Simulation summary

With GGA-PBE, we obtain for willemite-II trisilicon tetranitride (I-43d, #220) a calculated widest DOS gap near the Fermi level E<sub>F</sub> of 4.130 eV and a calculated highest occupied to lowest unoccupied eigenvalue gap of 4.130 eV. As measured, Si3N4 (amorphous) has a band gap of 5.0 eV (stoichiometric).
Calculations on Sb substituting for Si (4-fold site) in Ge3Si3N8 (R-3m) (1 in 6) with optB86b-vdW yield a calculated widest DOS gap near the Fermi level E<sub>F</sub> of 1.566 eV and a calculated highest occupied to lowest unoccupied eigenvalue gap of 0.000 eV.
With HSE, we obtain for rutile germanium oxide a calculated widest DOS gap near the Fermi level E<sub>F</sub> of 3.577 eV and a calculated highest occupied to lowest unoccupied eigenvalue gap of 3.577 eV. Measurements on GeO2 (P42/mnm) find a band gap of 4.6 eV (rutile).
Calculations on Zn<sub>2</sub>SSe (R3m, #160) with HSE06@PBE yield a calculated widest DOS gap near the Fermi level E<sub>F</sub> of 2.579 eV and a calculated highest occupied to lowest unoccupied eigenvalue gap of 2.579 eV.
Calculations on a neutral Se-on-S antisite (site 4 of 6) in Mo<sub>3</sub>WS<sub>6</sub>Se<sub>2</sub> (P3m1, #156) (36-atom cell) with LDA yield a calculated widest DOS gap near the Fermi level E<sub>F</sub> of 0.433 eV and a calculated highest occupied to lowest unoccupied eigenvalue gap of 0.433 eV.
Calculations on a N dopant on an O site (next to 1 W) in MoWO<sub>6</sub> (P4mm, #99) (16.7% N) with B3LYP yield a calculated widest DOS gap near the Fermi level E<sub>F</sub> of 0.278 eV, a calculated highest occupied to lowest unoccupied eigenvalue gap of 0.000 eV, a net spin magnetisation per cell of 1 μ_B and a maximum local spin moment of 0.522 μ_B.
With HSE06@PBE, we obtain for a Pb dopant on a Ga site in a sheet of GaAlTe<sub>2</sub> (20% Pb) a calculated widest DOS gap near the Fermi level E<sub>F</sub> of 0.713 eV, a calculated highest occupied to lowest unoccupied eigenvalue gap of 0.600 eV, a net spin magnetisation per cell of 1 μ_B and a maximum local spin moment of 0.082 μ_B.
With r²SCAN, we obtain for a Ge dopant on an As site (site 1 of 4) in Ga<sub>5</sub>PAs<sub>4</sub> (Cm, #8) (1 in 20) a calculated widest DOS gap near the Fermi level E<sub>F</sub> of 1.157 eV and a calculated highest occupied to lowest unoccupied eigenvalue gap of 0.000 eV. Experimentally, undoped GaP0.2As0.8 (alloy, F-43m) has a band gap of 1.65 eV (300 K, direct, electroreflectance).
Calculations on a neutral missing Cd atom (site 1 of 6) in Cd<sub>3</sub>SSe<sub>2</sub> (Cm, #8) (36-atom cell) with GGA-PBEsol yield a calculated widest DOS gap near the Fermi level E<sub>F</sub> of 0.768 eV and a calculated highest occupied to lowest unoccupied eigenvalue gap of 0.000 eV.
With r²SCAN, we obtain for a Sb dopant on a Te site in a sheet of InTeI (25% Sb) (remark: doubtful: the cell isn't fully relaxed) a calculated widest DOS gap near the Fermi level E<sub>F</sub> of 1.503 eV and a calculated highest occupied to lowest unoccupied eigenvalue gap of 0.164 eV.
Calculations on a neutral missing As atom in zinc-blende aluminium arsenide (F-43m, #216) (32-atom cell) with r2SCAN0 yield a calculated widest DOS gap near the Fermi level E<sub>F</sub> of 1.942 eV and a calculated highest occupied to lowest unoccupied eigenvalue gap of 0.000 eV. In the lab, undoped AlAs (F-43m) shows a band gap of 2.16 eV (298 K).
With LDA, we obtain for an As dopant on a S site in spinel cadmium aluminum sulfide (6.25% As) a calculated widest DOS gap near the Fermi level E<sub>F</sub> of 1.407 eV and a calculated highest occupied to lowest unoccupied eigenvalue gap of 0.000 eV. Experiment gives undoped CdAl2S4 (tetragonal, I-4) a band gap of 4.2 eV (approximate).
Calculations on wurtzite GaP (P63mc) (under -0.75% of biaxial strain in the (0001) plane) with LDA yield a calculated widest DOS gap near the Fermi level E<sub>F</sub> of 1.281 eV and a calculated highest occupied to lowest unoccupied eigenvalue gap of 1.281 eV. In experiments on GaP (wurtzite, P63mc), the band gap is 2.13 eV (nanostructure, 4 K).
With HSEsol, we obtain for indium(II) telluride (InTe) (P6<sub>3</sub>/mmc, #194) a calculated widest DOS gap near the Fermi level E<sub>F</sub> of 1.010 eV and a calculated highest occupied to lowest unoccupied eigenvalue gap of 1.010 eV. Experimentally, InTe (P63/mmc) has a band gap of 2.1 eV (film, 1 layer, scanning tunnelling spectroscopy).
With HSE, we obtain for a neutral missing Cr atom in spinel cadmium selenochromite (Fd-3m, #227) (28-atom cell) a calculated widest DOS gap near the Fermi level E<sub>F</sub> of 0.267 eV, a calculated highest occupied to lowest unoccupied eigenvalue gap of 0.000 eV, a net spin magnetisation per cell of 18 μ_B and a maximum local spin moment of 3.191 μ_B. When undoped CdCr2Se4 (spinel, Fd-3m) is measured, the optical gap is 1.35 eV (190 K, optical absorption edge).
Calculations on a Ga dopant on a Ge site in Li<sub>4</sub>GeS<sub>3</sub>O (Cmc2<sub>1</sub>, #36) (1 in 4) with r2SCAN+rVV10 yield a calculated widest DOS gap near the Fermi level E<sub>F</sub> of 2.162 eV and a calculated highest occupied to lowest unoccupied eigenvalue gap of 0.000 eV.